How well do first-principles methods describe Cr3Si-type Nb3Sb?

### Debye temperature
| source | value | notes |
|---|---|---|
| DFT (PBE) | 380.8 K | calculated |
| r2SCAN, from the elastic constants | 389 K | calculated |
| DFT (PBEsol) | 395.4 K | calculated |
| DFT (r2SCAN) | 390.3 K | calculated |
| PET-OMat-S (machine-learned potential) | 307.1 K | calculated |
| SevenNet-0 (machine-learned potential) | 355.8 K | calculated |
| PET-OMAD-S (machine-learned potential) | 379.5 K | calculated |
| lab | 345 K | by calorimetry |

### Lattice constant a
| source | value | notes |
|---|---|---|
| DFT (LDA) | 5.203 Å | calculated |
| DFT (PBE) | 5.292 Å | calculated |
| DFT (r2SCAN) | 5.278 Å | calculated |
| DFT (PBEsol) | 5.236 Å | calculated |
| lab | 5.26 Å | powder |
| lab | 5.262 Å | A15 |

### Superconducting temperature
| source | value | notes |
|---|---|---|
| anisotropic Eliashberg theory in PBEsol | 0 K | calculated |
| r2SCAN, by Allen and Dynes formula | 0.14 K | calculated |
| PBEsol + spin-orbit coupling | 0 K | calculated |
| isotropic Eliashberg theory in PBEsol | 0 K | calculated |
| r2SCAN, by McMillan's formula | 0.14 K | calculated |
| DFT (r2SCAN) | 0.12 K | calculated |
| lab | 0.2 K | A15 |